Calculated properties

## monoclinic Sr3In4Ga2As6 [C2/c], (100)-oriented surface
r2SCAN results
surface energy: 0.7 J/m²

## Hg11ZnS12 [P1], temperature: 600, bands: hse06, carriers: electrons, doping: 19
r2SCAN's bands fitted to HSE06's (with spin-orbit coupling) results
band gap of the bands used, in HSE06 with spin-orbit coupling: 2.45 eV

## hexagonal Ti3BeB5 [P-62m]
r2SCAN results
phonon-limited resistivity at 300 K along the best direction in r2SCAN: 6.92 μΩ cm
ratio of the highest to the lowest resistivity by direction in r2SCAN: 1.61
phonon-limited resistivity at 77 K by Ziman's formula in r2SCAN: 0.23 μΩ cm
rise of the phonon-limited resistivity with temperature at 300 K: 0.533 % per K
Drude lifetime of the electrons at 300 K in r2SCAN: 29.8 fs
plasma energy in r2SCAN: 4.56 eV

## YOBr [P4/nmm]
HSE06 results
calculated band gap: 5.8 eV

## trigonal ordered W0.5Mo0.5S2 [P-3m1]
HSE06 results
calculated least direct gap: 1.86 eV
measured: W0.5Mo0.5S2 (alloy, P63/mmc): smallest direct gap = 1.86 eV (300 K, A exciton transition energy, exciton binding not added)

## tetragonal Ti2V2W3Zn [P4/mmm]
LDA results
bulk modulus: 208 GPa

## tetragonal CuAu2VTe4 [P-42m], temperature: 600, bands: hse06, carriers: holes, doping: 19
AMSET without the carriers' screening of phonons (r2SCAN's bands fitted to HSE06's, with spin-orbit coupling) results
Seebeck coefficient with 10¹⁹ holes per cm³ at 600 K by AMSET: 316 μV/K
peak power factor with holes at 600 K by AMSET: 21.7 μW/(cm K²)
peak power factor with holes at 600 K by AMSET along the best axis: 31.4 μW/(cm K²)
ratio of the best axis's peak power factor with holes at 600 K by AMSET to the worst axis's at that doping: 13.2
peak figure of merit with holes at 600 K for an assumed lattice: 0.76

## tetragonal ordered Hg0.25Cd0.5Zn0.25Se [I-42m], temperature: 300
r2SCAN+rVV10 results
lattice thermal conductivity along c at 300 K by the Boltzmann equation in r2SCAN: 1.33 W/(m K)

## MgZnSi2P4 [P2221]
r2SCAN+rVV10 results
density: 2.83 g/cm³
energy above competing phases: 18 meV/atom
cohesive energy: 3.85 eV/atom

## hexagonal ordered Hg0.25Cd0.75Se [P6_3mc]
r2SCAN+rVV10 results
net moment: 0.0 μB per atom

## trigonal Y2TeS2 [P-3m1], temperature: 300
Boltzmann equation in PET-MAD, on a structure that the potential relaxed and DFT didn't results
mean lattice thermal conductivity at 300 K by the Boltzmann equation in a learned potential: 2.94 W/(m K)
lattice thermal conductivity in its best direction at 300 K by the Boltzmann equation in a learned potential: 3.07 W/(m K)
lattice thermal conductivity in its worst direction at 300 K by the Boltzmann equation in a learned potential: 2.87 W/(m K)
ratio of the best direction's lattice thermal conductivity to the worst's at 300 K by the Boltzmann equation in a learned potential: 1.07
mean lattice thermal conductivity with one isotope of each element at 300 K by the Boltzmann equation in a learned potential: 2.97 W/(m K)
mean width of the phonons, as a share of their frequency, at 300 K by the Boltzmann equation in a learned potential: 2.25 %

## orthorhombic Ag2Au [Immm]
r2SCAN results
energy of formation: -0.1 eV per atom

## orthorhombic HfZrCu [Fmmm], (120)-oriented surface
r2SCAN results
work function: 3.7 eV

## CsCl-type LiHg
r2SCAN+rVV10 results
volume: 17 Å³ per atom
measured: volume = 17.76 Å³/atom (diffraction)

## orthorhombic SrAg2SiS4 [I222]
r2SCANh results
calculated least direct gap: 2.23 eV
density: 4.34 g/cm³
energy above competing phases: -16 meV/atom
measured: SrAg2SiS4 (tetragonal, I-42m): density = 4.379 g/cm³ (X-ray density)

## rhombohedral GeSiTe3 [R-3], temperature: 600, bands: hse06, carriers: electrons, doping: 19
perturbation theory (r2SCAN) results
electronic permittivity, as AMSET was given it: 9.3

## rhombohedral Mg3Rh3In [R-3m]
G₀W₀@r2SCAN results
lifetime of electrons at 2 eV by G0W0: 8.1 fs
inelastic mean free path of electrons at 2 eV by G0W0: 6.1 nm
inelastic mean free path of electrons at 5 eV by G0W0: 1.3 nm
lifetime of holes at 2 eV by G0W0: 4.4 fs
inelastic mean free path of holes at 2 eV by G0W0: 0.9 nm

## monoclinic NaGdMnTiO6 [Pc]
r2SCAN results
calculated band gap: 2.1 eV

## Ga4GeTe2Se2 [C2]
r2SCANh results
energy of formation: -0.5 eV per atom

## ε-Ag3Sn, (001)-oriented surface, a different cut
r2SCAN results
surface energy: 0.7 J/m²

## double perovskite tricalcium tungstate, temperature: 300
r2SCAN+U results
lattice thermal conductivity along c at 300 K by the Boltzmann equation in r2SCAN+U: 2.73 W/(m K)

## trigonal potassium indium tungstate [P-3m1]
r2SCAN results
bulk modulus: 37 GPa

## orthorhombic YRuBeB [Pna2_1], temperature: 300
r2SCAN results
lattice thermal conductivity in its best direction at 300 K by the Boltzmann equation in r2SCAN: 20.48 W/(m K)
mean lattice thermal conductivity with one isotope of each element at 300 K by the Boltzmann equation in r2SCAN: 20.93 W/(m K)
share of the heat-carrying phonons' scattering that is by four-phonon collisions at 300 K by the Boltzmann equation in r2SCAN: 6.4 %
free path beyond which half of the heat is carried at 300 K by the Boltzmann equation in r2SCAN: 78.3 nm
lattice thermal conductivity along a at 300 K by the Boltzmann equation in r2SCAN: 20.48 W/(m K)
lattice thermal conductivity along b at 300 K by the Boltzmann equation in r2SCAN: 17.64 W/(m K)

## Sr2EuMgSi2O8 [P-1]
r2SCAN results
bulk modulus: 111 GPa